Simulation summary

crystal & symmetry & case & observed & theory & remark & result \\
\hline
MgIn$_2$Ga$_2$ & P4/mbm & (100) facet, 10.8 Å thick & - & HSE06 & - & electronic density of states near the Fermi level (within about 0.2 eV) 0.352 states/eV per atom \\
Y$_2$Cr$_2$CSi$_2$ & C2/m & neutral missing Si atom, 28-atom cell, chemical potentials of the pure elements & - & PBEsol & - & defect formation energy 3.45 eV \\
Y4AgSeS2 & P2/m & Br substituting for S (site 2 of 2), 1 in 8 & - & PBEsol & - & electronic density of states near the Fermi level (within about 0.4 eV) 0.540 states/eV per atom \\
InGaAs$_2$ & R$\bar{3}$m & Tl atom occupying a Ga lattice site, 1 out of 7 & - & MS1 & doubtful: it includes the strain energy of another functional's geometry & ΔE$_{sub}$ 0.51 eV \\
Cd4HgS3Te2 & Cm & Se substituting for Te (next to 2 Cd and 2 Hg), 1 in 6 & - & HSE06 & - & computed widest band gap in the vicinity of the Fermi level 1.042 eV; computed occupied-unoccupied gap 1.042 eV \\
FeGaAl & I4mm & - & - & r2SCAN & doubtful: the gap is so narrow that the bands may be inverted & effective mass of electrons 1.72 m_e \\
Ca2Ag & I4/mcm & - & - & HSE06 & - & electronic density of states near the Fermi level (within about 0.2 eV) 0.612 states/eV per atom \\
V$_5$S$_8$ & C2/m & - & ordered moment 1.5 μB (for V, neutron diffraction) & optB88-vdW & - & electronic density of states near the Fermi level (within about 0.4 eV) 0.663 states/eV per atom; spin polarization P close to the Fermi level 17.53 %; maximum atom-resolved spin moment 1.477 μB \\
Ta$_2$Pd & Fmmm & (001) facet, 12.8 Å thick & - & MACE-MPA-0 (machine-learned potential) & - & surface energy 2.98 J m-2 \\
InVO$_4$-V & - & (001) facet, 9.8 Å thick & - & r2SCAN & - & CBM depth below vacuum 5.02 eV \\
Mg$_2$Y$_3$Au$_3$In & Amm2 & (010) facet, 13.0 Å thick & - & HSE06 & - & electronic density of states near the Fermi level (within about 0.2 eV) 0.686 states/eV per atom \\
TlIn$_5$S$_6$ & P2$_1$/m & Zn atom occupying a Tl lattice site, 1 out of 4 & - & r2SCAN & - & computed widest band gap in the vicinity of the Fermi level 1.217 eV; computed occupied-unoccupied gap 0.000 eV \\
FeAlF$_6$ & P$\bar{3}$1c & neutral Fe-on-Al antisite defect, cell size N$_{atoms}$ = 48 & - & HLE16 & - & total magnetic moment per cell 35 μB; maximum atom-resolved spin moment 4.214 μB \\
A15 V$_3$Pd & Pm$\bar{3}$n & - & - & PBEsol & - & electronic density of states near the Fermi level (within about 0.4 eV) 1.339 states/eV per atom \\
FePtPdNi & R3m & (11$\bar{2}$0) facet, 4.0 Å thick & - & PBEsol & - & workfunction 4.79 eV \\
MgLaInSiO$_6$ & I$\bar{4}$ & - & - & rMS-RPBEl & doubtful: the cell and its end members may not have kept one structure & enthalpy of mixing ΔH$_{mix}$ from the I4/m end members MgLa$_2$SiO$_6$ and MgIn$_2$SiO$_6$ 8.510 meV atom⁻¹ \\
Nb$_2$GaN & P6$_3$/mmc & neutral Nb-on-Ga antisite defect, cell size N$_{atoms}$ = 32 & - & PBEsol & - & electronic density of states near the Fermi level (within about 0.4 eV) 0.514 states/eV per atom \\
BaAu$_2$SiSe$_4$ & I222 & - & - & PET-OMAD-S (machine-learned potential) & - & minimum optical phonon frequency ω$_{min}$ at the Γ point (imaginary modes negative) 26.16 cm-1 \\
KCrS$_2$ & P$\bar{3}$m1 & (11$\bar{2}$0) facet, 7.2 Å thick & - & r2SCAN & - & mean nearest-neighbour distance 2.503 angstrom; film thickness measured between the outermost atomic centers 6.522 angstrom; shortest interatomic distance d$_{min}$ 2.268 angstrom \\
LiMnF$_4$ & P2$_1$/c & (010) facet, 7.0 Å thick & - & PBEsol & - & net magnetization 0.67 μB/atom \\
HfTa$_3$N$_6$ & P2$_1$/m & neutral missing Ta atom (site 3 of 3), 40-atom cell, chemical potentials of the pure elements & - & r2SCAN & - & defect formation energy 6.68 eV \\
Ga2PSb & P1 & neutral H interstitial, 32-atom cell & - & HSE06 & - & computed widest band gap in the vicinity of the Fermi level 0.904 eV; computed occupied-unoccupied gap 0.000 eV \\
Pt2Cu3Al2 & R3m & neutral Al vacancy (next to 6 Al, 3 Cu and 3 Pt), 28-atom cell & - & r2SCAN+D3(BJ)-ATM & - & electronic density of states near the Fermi level (within about 0.4 eV) 0.423 states/eV per atom \\
Ag$_3$O & P$\bar{3}$1m & neutral missing Ag atom, 24-atom supercell, O-rich conditions & - & HSE06 & doubtful: it includes the strain energy of another functional's geometry & defect formation energy 1.61 eV \\